Simulation summary

Formula & Space group & Case & measured & Method & Remark & Result \\
\hline
LaAgOTe & P3m1 & - & - & SevenNet-l3i5+D3(BJ) (machine-learned potential) & - & Hill-averaged shear modulus G$_{H}$ 10.05 GPa; Young's modulus (Voigt–Reuss–Hill average) 28.54 GPa; c$_{11}$ 71.95 GPa; c$_{12}$ 59.73 GPa; c$_{13}$ 36.34 GPa; c$_{33}$ 134.2 GPa \\
Y$_{2}$Sc$_{4}$InN$_{7}$ & R3m & - & - & GGA-PBEsol & doubtful: the gap is so narrow that the bands may be inverted & electron effective mass 0.30 m0 \\
Ba$_{3}$HfSn$_{2}$O$_{9}$ & P4/mmm & (001)-plane biaxial strain: -1% & - & r²SCAN & - & strain energy E$_{s}$ 3.475 meV/atom; average in-plane stress (σ$_{xx}$ + σ$_{yy}$)/2 (tensile > 0) -3.654 GPa \\
Lu$_{4}$IrCuZn$_{2}$ & R$\bar{3}$m & - & - & r²SCAN & - & formation energy per atom -0.56 eV/atom \\
TiMoN & R3m & fixed TiMoC cell & - & GGA-PBE & - & resistivity–mean free path product in the basal plane 12.09 10⁻¹⁶ Ω m²; ρλ product along [001] 12.69 10⁻¹⁶ Ω m² \\
Ti$_{3}$C$_{2}$Ge MAX phase & - & (0001)-plane biaxial strain: +1.2% & - & GGA-PBE & - & density of electronic states g(E) within roughly 0.4 eV on either side of the Fermi level 0.324 states/eV per atom; strain energy E$_{s}$ 4.177 meV/atom; average in-plane stress (σ$_{xx}$ + σ$_{yy}$)/2 (tensile > 0) 4.556 GPa \\
Pt2PbSi & Pmc21 & on the lattice of Pt2GeSi & - & GGA-PBEsol & - & mean NN distance 2.370 Å; Pb-site bond length averaged over the 8 nearest neighbours 2.731 Å \\
MnCrO$_{3}$ & R3 & - & - & PET-OMat-S (machine-learned potential) & without LO-TO splitting & ω$_{max}$(Γ) 567 cm^-1 \\
PtPdSi$_{2}$ & Pmn2$_{1}$ & uniaxial [100] strain of +1% & - & r²SCAN & - & density of electronic states g(E) within roughly 0.2 eV on either side of the Fermi level 0.228 states/eV per atom \\
LuNi$_{3}$Al$_{9}$ & R32 & - & - & GGA-PBE & - & largest single-site spin moment (m$_{max}$) 0.000 μB \\
BaSrHf₂Au₄Bi₄ & #160 & - & - & GGA-PBE & doubtful: it includes the strain energy of another functional's geometry & formation energy per atom -0.36 eV/atom \\
Mg$_{2}$SnGeO$_{4}$ & Cm & - & - & rev-vdW-DF2 & - & atomic volume 12.7 Å³/atom \\
Ga$_{3}$AlAs$_{3}$Sb & P3m1 & (10$\bar{1}$0)-plane biaxial strain: +1.2% & - & GGA-PBEsol & - & atomic volume 24.7 Å³/atom \\
SnO2 & P3121 & - & SnO2 (P42/mnm): volume 11.92 Å³/atom (diffraction) & LDA & doubtful: the cell may not be fully relaxed & atomic volume 14.5 Å³/atom \\
Cu$_{2}$GaAl$_{2}$ & P3m1 & external pressure of 8 GPa & - & GGA-PBEsol & - & volumetric change -6.248 % \\
TaWS$_{4}$ & - & sheet & - & GGA-PBEsol & - & density of electronic states g(E) within roughly 0.2 eV on either side of the Fermi level 0.412 states/eV per atom \\
HgZnS$_{2}$ & Cm & uniaxial [010] strain of +1.5% & - & MACE-MPA-0+D3(BJ) (machine-learned potential) & - & strain energy E$_{s}$ 0.832 meV/atom; longitudinal stress in uniaxial tension (+) or compression (−) 0.786 GPa \\
hafnium titanate & Pc & - & - & r²SCAN & - & calculated minimum direct energy gap 3.586 eV \\
C54 TiGe2 & Fddd & -1.5% biaxial strain in the (001) plane & - & r²SCAN & - & longest Ge–X distance (X = first-shell neighbor) 2.862 Å; out-of-plane strain ε$_{⊥}$ for the (001) orientation 0.708 % \\
tungsten disulfide & P4$_{2}$/mnm & - & WS2 (C7, P63/mmc): density 7.5 g/cm³ & GGA-PBEsol & - & a 5.836 Å; c 3.172 Å; density ρ 7.624 g/cm^3; mean NN distance 2.356 Å; closest interatomic contact involving tungsten 2.356 Å \\
Ga2Al4NAs5 & P3m1 & - & - & GFN1-xTB (tight binding) & doubtful: the cell is unstable against strain in DFT & c$_{44}$ 21.46 GPa; Poisson's ratio (Hill) 0.324; hardness (Vickers, empirical estimate) 4.052 GPa; v$_{L}$ (polycrystal) 4.925 km s⁻¹; shear sound speed (polycrystalline) 2.511 km s⁻¹; elastic-constant Debye temperature T$_{D}$ 305.2 K \\
W3NbS4Te4 & Pm & +2.4% biaxial strain in the (010) plane & - & r²SCAN+rVV10 & - & density of electronic states g(E) within roughly 0.4 eV on either side of the Fermi level 0.321 states/eV per atom \\
MnGa2SiO6 & P-6m2 & at 3 GPa & - & GGA-PBEsol & - & volumetric change -2.235 % \\
Be$_{3}$CoO$_{4}$ & Amm2 & - & - & HSEsol & not the ground state & calculated energy band gap 3.47 eV \\
15R-silicon carbide & - & +1% biaxial (0001) strain at constant perpendicular cell length & - & PET-OMat-S (machine-learned potential) & - & strain energy E$_{s}$ 3.732 meV/atom; average in-plane stress (σ$_{xx}$ + σ$_{yy}$)/2 (tensile > 0) 5.562 GPa \\
cobalt aluminate spinel & - & - & highest zone-centre phonon 755 cm⁻¹ (single crystal, Raman) & rigid-ion Morse (force field) & without LO-TO splitting & ω$_{max}$(Γ) 935 cm^-1 \\
paraelectric LiNbO3 & R-3c & - & LiNbO3 (R3c): smallest direct gap 3.9 eV (single crystal, 298 K, direct transition) & LDA & - & calculated minimum direct energy gap 2.604 eV \\
CdZn$_{5}$S$_{3}$Se$_{3}$ & Cm & (001)-plane biaxial strain: -1.5% & - & GGA-PBEsol & - & electron effective mass 0.13 m0 \\
Mg$_{6}$ZnS$_{7}$ & R$\bar{3}$m & uniaxial [0001] strain of +1.5% & - & GGA-PBE & - & a 3.672 Å; c 64.02 Å; density ρ 2.903 g/cm^3; mean NN distance 2.607 Å; smallest first-neighbour distance of magnesium 2.615 Å; longest Mg–X distance (X = first-shell neighbor) 2.625 Å \\
Al$_{2}$AsP & P$\bar{4}$m2 & uniaxial [001] strain of -1.5% & - & PET-OMAD-S (machine-learned potential) & - & atomic volume 21.5 Å³/atom \\
W$_{5}$S$_{6}$Se$_{4}$ & Cm & (001)-plane biaxial strain: -2.4% & - & PBE+D3(BJ) & doubtful & electron effective mass 0.49 m0 \\
GeSnS$_{2}$Se$_{2}$ & - & sheet & - & GGA-PBEsol & - & hole conductivity effective mass (directional harmonic mean) 0.413 m0 \\